Computed values

With r2SCAN meta-GGA, we obtain for CsIF [I4/mmm] a calculated minimum direct band gap of 2.267 eV. Calculations on InGa₃TeSe₃ [Cm] with HISS yield a calculated minimum direct band gap of 1.683 eV and an orientationally averaged effective hole mass (harmonic average) of 0.346 mₑ. Calculations on a nanosheet of Mo₂SeTe₃ [Cm] (3 ML) with r2SCAN+rVV10 yield a calculated minimum direct band gap of 0.733 eV. With r2SCAN meta-GGA, we obtain for Li2PbGeSe4 [I-42m] a calculated minimum direct band gap of 2.029 eV. With HSE06 hybrid DFT, we obtain for the (110) facet of rutile magnesium fluoride [P4₂/mnm] (9.8 Å thin film) a calculated minimum direct band gap of 8.139 eV. Experimentally, bulk MgF2 (P42/mnm) has a band gap of 12.4 eV (reflectance). Calculations on a nanosheet of Hf₂ZrS₄Se₂ [C2] (3 ML) with HSE06+D3 yield a calculated minimum direct band gap of 2.149 eV. With HSE06 hybrid DFT, we obtain for the (110) facet of Pb₅SSe₄ [I4/m] (13.6 Å thin film) a calculated minimum direct band gap of 1.520 eV. With HSE06+D3, we obtain for a nanosheet of InSiTe₃ [C2/m] (2 ML) a calculated minimum direct band gap of 1.373 eV. Calculations on the (100) facet of MgCd₂S₃ [Cmc2₁] (6.1 Å thin film) with HSEsol+SOC yield a calculated minimum direct band gap of 3.377 eV. With HISS, we obtain for the (100) surface of Sr4PbS5 [I4/mmm] (6.3 Å film) a calculated minimum direct band gap of 1.257 eV. Calculations on the (010) facet of Ge₅Si [P2₁/m] (8.0-Å-thick slab passivated with hydrogen) with HISS yield a calculated minimum direct band gap of 2.063 eV. With HSE06+D3, we obtain for a nanosheet of PdSnSe₄ [C2/m] (2 ML) a calculated minimum direct band gap of 1.395 eV. With HISS+SOC, we obtain for the (110) facet of RbIO₃ (rubidium iodate) [Pmn2₁] (10.9 Å thin film) a calculated minimum direct band gap of 5.132 eV. Experimentally, bulk RbIO3 (R3m) has a band gap of 4.0 eV (powder). With HSE06 hybrid DFT, we obtain for the (11-20) facet of LuBiO₂ [R-3m] (3.4 Å thin film) a calculated minimum direct band gap of 0.438 eV. Calculations on the (10-10) facet of corundum-type indium(III) sulfide (5.7 Å thin film) with PBEsol+D3(BJ) yield a calculated minimum direct band gap of 1.904 eV. Experimentally, bulk In2S3 (β, tetragonal, spinel type, I41/amd) has a smallest direct gap of 2.03 eV. With HISS, we obtain for the (100) facet of MgZn₂WN₄ [I-42m] (9.4 Å thin film) a calculated minimum direct band gap of 1.759 eV. With PBEsol+D3(BJ), we obtain for CaBi2F8 [I4/mmm] a calculated minimum direct band gap of 3.831 eV. With HSE06 hybrid DFT, we obtain for the (100) facet of CsHO [Pnma] (8.8 Å thin film) a calculated minimum direct band gap of 3.986 eV. Calculations on the (110) facet of Tl₂GeF₆ (thallium hexafluorogermanate) [Fm-3m] (6.0 Å thin film) with HSEsol yield a calculated minimum direct band gap of 6.133 eV. With HSE06 hybrid DFT, we obtain for Ba₂SbSnP [P2₁/m] a calculated minimum direct band gap of 0.883 eV. With rVV10, we obtain for Ge₃AsP₂ [C2/m] a calculated minimum direct band gap of 0.359 eV. With HSE12, we obtain for the (100) facet of HfTiS₄ [P2₁] (11.6 Å thin film) a calculated minimum direct band gap of 1.591 eV. With HSE12, we obtain for the (010) facet of Y₂PdGe [Amm2] (3.9 Å thin film) a calculated minimum direct band gap of 0.599 eV. With optB88-vdW, we obtain for the (110) facet of RbAuC₂ [P4/mmm] (15.8 Å thin film) a calculated minimum direct band gap of 2.018 eV.